First-principles data

| compound | symmetry | measured | functional | heat of formation [eV per atom] |
|---|---|---|---|---|
| B1 magnesia | - | formation enthalpy = -601.7 kJ/mol (298.15 K, coarse-grained) | r²SCAN+rVV10 | -3.03 |
| AgCdVO₄ | Pnma | - | r²SCAN+rVV10 | -1.79 |
| CuRh(SO4)2 | C2/m | - | hybrid DFT (HSE06) | -1.14 |
| CaTiPd₆ | P4/mmm | - | DFT (r2SCAN) | -0.60 |
| Ba3As4O12 | Im-3m | - | DFT (r2SCAN) | -1.70 |
| Sr₄FeO₆ | R3̄c | - | DFT (r2SCAN) | -2.62 |
| Sc₅Mo₂C₇ | Immm | - | DFT (r2SCAN) | -0.46 |
| Sc₂AsSe | I4₁/amd | - | DFT (r2SCAN) | -1.76 |
| UCo₂Ga | P6₃/mmc | - | DFT (r2SCAN) | -0.18 |
| AuSbF₆ | R3̄ | - | PBE0 | -1.90 |
| Zr2Ag3 | P4/nmm | - | DFT (r2SCAN) | -0.08 |
| Fe₇Ga | I4/mmm | - | r²SCAN+rVV10 | -0.07 |
| NaTaS₅ | P2₁/c | - | r²SCANh | -0.89 |
| TbCuOSe | P4/nmm | - | DFT (r2SCAN) | -2.21 |
| ZnIn₂GeN₄ | I4̄2m | - | DFT (r2SCAN) | -0.17 |
| MgAl2O4 spinel | Fd-3m | formation enthalpy = -552.6 kcal/mol (spinel, 298.15 K, equilibrium) | DFT (r2SCAN) | -3.25 |
| silver gallium germanium sulfide | P1 | - | DFT (r2SCAN) | -0.52 |
| Sr2RhHfO6 | P21/c | - | DFT (r2SCAN) | -2.75 |
| PbLa₃O₂ | I4/mmm | - | DFT (r2SCAN) | -2.38 |
| InTa₃O₉ | P2₁/m | - | r²SCAN+rVV10 | -2.87 |
| RbF·H2O | Pnma | - | r²SCAN+rVV10 | -1.84 |
| Y₂Rh₃Ga₅ | Ibam | - | DFT (r2SCAN) | -0.88 |
| ScHfNb2C4 | R3m | - | DFT (r2SCAN) | -0.78 |
| DyMoB₄ | Pbam | - | DFT (r2SCAN) | -0.69 |
| CuPt-ordered GaAlAs₂ | - | - | r²SCAN+rVV10 | -0.52 |
| TlBS₂ | R3̄m | - | r²SCAN+rVV10 | -0.56 |
| monoclinic silver monoxide | - | formation enthalpy = -24.3 kJ/mol for Ag2O2 (single crystal, 298 K) | r²SCANh | -0.08 |
| ScTaGe | P4/nmm | - | DFT (r2SCAN) | -0.67 |
| testibiopalladite (PdSbTe) | - | - | rev-vdW-DF2 | -0.36 |
| EuGe2-type CaSi2 | P-3m1 | CaSi2 (R-3m): formation enthalpy = -151 kJ/mol | DFT (r2SCAN) | -0.41 |
| TlBiP2Se6 | P21/c | - | r²SCAN+rVV10 | -0.31 |
| beta-InSe | P63/mmc | InSe (R3m): formation enthalpy = -118 kJ/mol (at 298 K) | r²SCAN+rVV10 | -0.65 |